Formula, Symmetry, Case, Theory, Remark, Result, experiment
Fe3Co4, I4/mmm, "neutral Co-on-Fe antisite (site 1 of 2), 35-atom cell, Fe-rich", PET-OMat-S (machine-learned potential), -, energy of formation 0.40 eV, -
tetragonal Rh2CoSb, -, -, SCAN+rVV10, -, electronic DOS in a window of about ±0.2 eV centered on the Fermi energy 0.306 states/eV per atom; average v_F 6.486 10⁵ m/s; DOS spin polarization near E_F 5.11 %; maximum local spin moment 2.001 Bohr magnetons, "ordered moment 1.95 μB (single crystal, for Co, 25 K, XMCD sum rules)"
Ba2Ag4SnGe3, P-4m2, "neutral Ag vacancy (site 2 of 3), 40-atom cell", PBEsol, -, electronic DOS in a window of about ±0.4 eV centered on the Fermi energy 0.509 states/eV per atom, -
(010) orthorhombic ScTi2N2 surface, Immm, 8.2 Å slab, PBEsol, -, work function Φ 3.12 eV, -
(010) monoclinic Sc2AgGa2 surface, C2/m, 6.3 Å slab, PBEsol, -, E_surf 1.56 J/m2, -
(010) monoclinic BaPbHgO2Br2 surface, Cm, 8.2 Å slab, r²SCAN+rVV10, -, E_surf 0.49 J/m2, -
Au5Cu4, -, "(001)-cut slab, thickness of about 7 Å, with substitution of the outermost Au by Li", PBEsol, doubtful, work function Φ 3.39 eV, -
CaYPt4In2, P-6m2, -, r²SCAN, -, electronic DOS in a window of about ±0.4 eV centered on the Fermi energy 0.415 states/eV per atom, -
tetragonal NiTaO4, I41md, -, SOGGA, -, magnetic moment 0.17 μB per atom, -
triclinic Cd6S4SeTe, P1, "In on the Cd site (InCd) (next to 2 S, 1 Se and 1 Te), 1 in every 12 substituted", HSE06, -, substitutional energy 1.10 eV, -
Hf3SnSe6Te2, -, "Br on the Te site (BrTe) (next to 3 Hf) in a sheet, 1 in every 6 substituted", r²SCAN, -, electronic DOS in a window of about ±0.4 eV centered on the Fermi energy 0.130 states/eV per atom, -
rhombohedral ordered InTe0.5S0.5, R3m, -, HSE06+D3, -, lattice constant a 4.108 Å; unit-cell parameter c 25.95 Å; theoretical density 5.113 g cm⁻³; average nearest-neighbor distance 2.684 Å; mean interlayer spacing ⟨d⟩ 8.650 Å, -
(100) orthorhombic RbNa2Bi surface, Pmmn, 10.9 Å slab, vdW-DF, -, calculated smallest valence-to-conduction band gap at the same k-point 0.484 eV, -
trigonal Cd6Se5Te, P31m, -, r²SCAN, -, lattice constant a 7.604 Å; unit-cell parameter c 7.169 Å; theoretical density 5.537 g cm⁻³; average nearest-neighbor distance 2.672 Å; shortest interatomic distance 2.649 Å, -
(110) cubic AgInBi surface, F-43m, 12.0 Å slab, r²SCAN, -, E_surf 0.43 J/m2, -
CdI3, C2, -, r²SCAN, -, lattice constant a 13.12 Å; unit-cell parameter b 6.913 Å; unit-cell parameter c 9.425 Å, -
Bi3TeS2, P-3m1, "C substituting for S (6-fold site), 1 in 12", r²SCAN+D3(BJ), doubtful, substitutional energy 5.06 eV, -
tetragonal Ba3Ga2, P4/mbm, "neutral Ba vacancy defect (VBa) (4-fold site), 30-site supercell, μ_Ba at the Ba-rich limit", HSE06, doubtful: it includes the strain energy of another functional's geometry, energy of formation 1.04 eV, -
monoclinic NaSbS2, C2/m, -, HSE06, -, strong optical absorption onset E_onset at 10 μm⁻¹ 2.411 eV; optical reflectivity at a wavelength of 589 nm 30.75 %; refractive index at a wavelength of 589 nm 3.486; extinction coefficient at 589 nm 0.110; refractive index at a wavelength of 193 nm 1.465; extinction coefficient at 193 nm 2.620, -
orthorhombic W5Sn, Cmmm, -, TM, doubtful: it includes the strain energy of another functional's geometry, enthalpy of formation 0.26 eV/atom, -
tetragonal Ta3W2Fe, P4/mmm, "Al on the Fe site (AlFe), 1 in every 4 substituted", PET-OMat-S (machine-learned potential), -, substitutional energy 0.13 eV, -
(110) Cs2NaFeCl6 double perovskite surface, -, 7.3 Å slab, HISS, -, magnetic moment 0.50 μB per atom, -
monoclinic Cs4Pb4I9Br3, Pm, -, r²SCAN, -, enthalpy of formation -1.41 eV/atom, -
monoclinic Y4Ir4Ga, C2/m, "neutral Y vacancy defect (VY) (7-fold site), 27-atom cell, μ_i = μ_i(pure element)", r²SCAN+SOC, doubtful: it includes the strain energy of another functional's geometry, energy of formation 3.97 eV, -